GFN1-xTB (tight binding) run on PbSi11 in #156 finished: C33 = 133.4 GPa, C44 = 27.88 GPa
DFT-LDA run on hexagonal YAlO3 in P63/mmc finished: atomic volume = 11.4 Å^3/atom [expt.: volume 12.34 Å³/atom (diffraction)]
GGA-PBEsol run on CdH2O4Sn in #6 finished: atomic volume = 10.0 Å^3/atom
GGA-PBEsol run on Al2NiRu in #123, -2% biaxial strain in the (001) plane finished: N(E) within ~0.2 eV of EF = 0.347 states/eV per atom, mean Fermi speed = 5.429 10⁵ m/s, ΔE vs. the undeformed cell = 11.27 meV atom⁻¹, half-trace of the in-plane stress tensor (compression negative) = -7.240 GPa
Stillinger-Weber (force field) run on Hg4SSe2Te in #38 finished: Hill shear modulus = 18.04 GPa, Hill-averaged Young's modulus = 48.50 GPa, Poisson's ratio (Voigt–Reuss–Hill average) = 0.344, longitudinal sound speed in the polycrystalline material = 3.059 km/s, polycrystalline transverse sound velocity = 1.490 km/s, Debye temperature (elastic) = 162.9 K
GGA-PBEsol run on Co3Fe4Mn in #229 finished: lowest zone-centre optic mode frequency (negative when imaginary) = 171.2 cm⁻¹
rev-vdW-DF2 run on TaSi2C3 in P3m1 finished: formation energy = 0.53 eV/atom
revPBE run on AgCl6Cs2In double perovskite in #225 finished: computed E_gap = 1.27 eV
GGA-PBE run on ordered Cd0.5Hg0.5S in #156 finished: C33 = 84.40 GPa, C44 = 13.74 GPa, Poisson's ratio (Voigt–Reuss–Hill average) = 0.358, longitudinal sound speed in the polycrystalline material = 3.538 km/s, polycrystalline transverse sound velocity = 1.662 km/s, Debye temperature (elastic) = 186.7 K
SevenNet-0 (machine-learned potential) run on AlNiO6Y2 in #148, +1% biaxial strain in the (0001) plane finished: ΔE vs. the undeformed cell = 1.894 meV atom⁻¹, half-trace of the in-plane stress tensor (compression negative) = 2.810 GPa
PET-OMat-S (machine-learned potential) run on Ru4Pt in I4/mmm finished: formation energy = 0.05 eV/atom
rev-vdW-DF2 run on InB7N8 in Cmm2 finished: effective mass of electrons = 0.75 m0